InLuNb$_2$O$_8$ (space group Cm) by PBEsol (remark: without LO-TO splitting) => highest zone-center phonon frequency 866 cm⁻¹
STeZn$_2$ (space group P3m1), +1.2% (11$\bar{2}$0) biaxial strain by PBEsol => energy relative to the unstrained cell 2.336 meV/atom, mean in-plane stress, positive in tension 1.326 GPa
Cr3Ge (space group Pm-3n), -4.5% biaxial strain in the (111) plane, other dimensions held by LDA => density of states within about 0.2 eV of the Fermi level 0.675 states/eV per atom
BaPb5Sr2Ta4O18 (space group P-6) by HSE06 => highest zone-centre vibration of the computed cell 821.5 cm⁻¹, energy of mixing from Ba3SrTa2O9 and Pb3SrTa2O9 in the P63/m structure -6.119 meV/atom
2H-VTe2 (space group P63/mmc) by LDA (remark: doubtful) => volume 23 Å³ per atom [expt.: VTe2 (C2/m): volume 24.47 Å³/atom (diffraction)]
Rb2LiIrBr6 (space group P-3m1), +2.4% biaxial strain in the (11-20) plane by r²SCAN+SOC => volume 32 Å³ per atom
Al$_5$PtTi$_2$ (space group Cmmm) by PET-MAD-S 1.6 (machine-learned potential) => lowest optical phonon at the zone centre (negative if imaginary) 100.9 cm⁻¹
Mg$_3$Pb$_4$S$_7$ (space group R$\bar{3}$m), +2.25% uniaxial deformation along [0001] by HSE06 => calculated band gap 0.3 eV
Al$_2$Bi$_2$O$_7$Sr (space group R32) by DD-r²SCANH => calculated smallest direct gap 6.008 eV
Se$_5$Zr (space group Cmcm), -1.6% uniaxial deformation along [001] by LDA => volume 25 Å³ per atom
Bi$_2$CdK$_2$Mg (space group P$\bar{4}$m2) by PET-OMAD-S (machine-learned potential) => bulk modulus 20 GPa
Ag$_2$FrRbTe$_2$ (space group P$\bar{3}$m1), shear strain of +3.38% between the [11$\bar{2}$0] and [1$\bar{1}$00] directions by PBEsol (remark: without LO-TO splitting) => highest zone-center phonon frequency 141 cm⁻¹
AlBiO$_3$ (space group C2/m) by GW (G0W0 from r²SCAN) => calculated smallest direct gap 4.575 eV
Au$_2$NSr$_4$ (space group I4/mmm) by optB88-vdW => density of states within about 0.2 eV of the Fermi level 0.477 states/eV per atom
LaLi$_2$NaP$_2$ (space group P$\bar{3}$m1) by PBEsol (remark: doubtful) => static dielectric constant 26
Mo2NbIr (space group P42/mmc) by MS-PBEl => density of states within about 0.2 eV of the Fermi level 1.186 states/eV per atom